Calculated properties

SevenNet-0 (machine-learned potential) gives Ti2AgCu3 in P3m1, trigonal (remark: without LO-TO splitting) a highest Γ-point phonon frequency of 244 1/cm.
MACE-MPA-0 (machine-learned potential) predicts that YSc2N3 in P-3m1, trigonal (remark: without LO-TO splitting) has a highest Γ-point phonon frequency of 626 1/cm.
PET-OMAD-S (machine-learned potential) predicts that NbWO4 in Cmmm, orthorhombic (remark: without LO-TO splitting) has a highest Γ-point phonon frequency of 706 1/cm.
MACE-MPA-0 (machine-learned potential) gives Zn2STe in R3m (+2.25% uniaxial strain along [0001], other dimensions held) (remark: without LO-TO splitting) a highest Γ-point phonon frequency of 243 1/cm.
SevenNet-0 (machine-learned potential) predicts that MoNiSi in F-43m (remark: without LO-TO splitting) has a highest Γ-point phonon frequency of 285 1/cm.
PET-OMat-S (machine-learned potential) predicts that ZrRuSi2 in P4/mmm (remark: without LO-TO splitting) has a highest Γ-point phonon frequency of 365 1/cm.
DFT (PBE) gives trimolybdenum silicide in Fm-3m, cubic (remark: without LO-TO splitting) a highest Γ-point phonon frequency of 287 1/cm.
DFT-LDA predicts that β-H2CdO2 (-2.4% biaxial (0001) strain at constant perpendicular cell length) (remark: without LO-TO splitting) has a highest Γ-point phonon frequency of 3505 1/cm. Experiment gives unstrained H2CdO2 (P-3m1) a highest zone-centre phonon of 3607 cm⁻¹ (powder, infrared absorption).
MACE-MPA-0+D3(BJ) (machine-learned potential) gives K3TaSb2O9 in P-3m1, trigonal (remark: without LO-TO splitting) a highest Γ-point phonon frequency of 839 1/cm.
MACE-MPA-0 (machine-learned potential) predicts that MgHg2O3 in Cmc2_1, orthorhombic (remark: without LO-TO splitting) has a highest Γ-point phonon frequency of 510 1/cm.
DFT (PBE) gives Cs2CuScI6 in Fm-3m, cubic (remark: without LO-TO splitting) a highest Γ-point phonon frequency of 175 1/cm.
r2SCAN+rVV10 predicts that CdPbS2 in P3m1, trigonal (remark: without LO-TO splitting) has a highest Γ-point phonon frequency of 289 1/cm.
SevenNet-0 (machine-learned potential) predicts that WTi2CrN4 in P-3m1 (remark: not the ground state; without LO-TO splitting) has a highest Γ-point phonon frequency of 743 1/cm.
DFT (PBE) predicts that RbVCl3 in P6_3/mmc, hexagonal (biaxial ε∥ = +1.5%, (0001) plane) (remark: doubtful: the run may have ended in a false, metastable or unconverged electronic or spin state; without LO-TO splitting) has a highest Γ-point phonon frequency of 263 1/cm.
DFT (PBE) predicts that Li2PbSn in P4/mmm, tetragonal (-3% strain applied along the [110] axis) (remark: without LO-TO splitting) has a highest Γ-point phonon frequency of 284 1/cm.
GFN1-xTB (tight binding) predicts that Ag3ClBr2 in P-3m1, trigonal (remark: without LO-TO splitting) has a highest Γ-point phonon frequency of 184 1/cm.
SevenNet-l3i5 (machine-learned potential) predicts that PdNi3Si4 in Pmc2_1, orthorhombic (remark: without LO-TO splitting) has a highest Γ-point phonon frequency of 398 1/cm.
PET-OMat-S (machine-learned potential) predicts that TiNbRu2 in P4/mmm, tetragonal (-2.25% strain applied along the [110] axis) (remark: without LO-TO splitting) has a highest Γ-point phonon frequency of 292 1/cm.
SevenNet-0 (machine-learned potential) predicts that Ti2Si3C3Sn2 in R3m (remark: without LO-TO splitting) has a highest Γ-point phonon frequency of 780 1/cm.
PET-OMat-S (machine-learned potential) predicts that zinc-blende indium antimonide (-1% strain applied along the [001] axis) (remark: without LO-TO splitting) has a highest Γ-point phonon frequency of 162 1/cm. In experiments on unstrained InSb (zinc blende, F-43m), the highest zone-centre phonon is 180 cm⁻¹ (Raman spectroscopy).
DFT (PBEsol) gives BC2N in P222_1, orthorhombic (-2.4% biaxial (010) strain at constant perpendicular cell length) (remark: without LO-TO splitting) a highest Γ-point phonon frequency of 1301 1/cm.
PET-MAD-S 1.6 (machine-learned potential) predicts that ordered Ge0.375Si0.625 in P3m1, trigonal (remark: without LO-TO splitting) has a highest Γ-point phonon frequency of 485 1/cm.
PET-OMat-S (machine-learned potential) gives CuAl4 in Ccce (remark: without LO-TO splitting) a highest Γ-point phonon frequency of 318 1/cm.
DFT-LDA gives alpha-germanium telluride (+1.5% strain applied along the [11-20] axis) (remark: without LO-TO splitting) a highest Γ-point phonon frequency of 132 1/cm. Experiment gives unstrained GeTe (rhombohedral ferroelectric, R3m) a highest zone-centre phonon of 127 cm⁻¹ (Raman scattering).
SevenNet-0 (machine-learned potential) predicts that TlGaAlSb3 in Imm2, orthorhombic (remark: without LO-TO splitting) has a highest Γ-point phonon frequency of 289 1/cm.
PET-OMat-S+D3(BJ) (machine-learned potential) predicts that In4BAs2Sb3 in Cm, monoclinic (remark: without LO-TO splitting) has a highest Γ-point phonon frequency of 552 1/cm.
PET-OMAD-S+D3(BJ) (machine-learned potential) predicts that CaMg7Ge4 in P-43m, cubic (keeping the CaMg7Si4 lattice) (remark: without LO-TO splitting) has a highest Γ-point phonon frequency of 316 1/cm.
EAM (force field) predicts that Ti4CoAl7 in Imm2, orthorhombic (remark: without LO-TO splitting) has a highest Γ-point phonon frequency of 300 1/cm.
PET-OMat-S (machine-learned potential) gives B2 TiFe (biaxial ε∥ = +1.2%, (001) plane) (remark: without LO-TO splitting) a highest Γ-point phonon frequency of 226 1/cm.
DFT (PBE) predicts that TiAu in Pm-3m, cubic (keeping the TiZn lattice) (remark: without LO-TO splitting) has a highest Γ-point phonon frequency of 186 1/cm.
MACE-MPA-0 (machine-learned potential) gives GaAl2Sb3 in P3m1, trigonal (remark: without LO-TO splitting) a highest Γ-point phonon frequency of 285 1/cm.
r2SCAN meta-GGA predicts that ScCuSTe in Pmm2, orthorhombic (uniaxially strained by -3% along [001], zero transverse strain) (remark: without LO-TO splitting) has a highest Γ-point phonon frequency of 385 1/cm.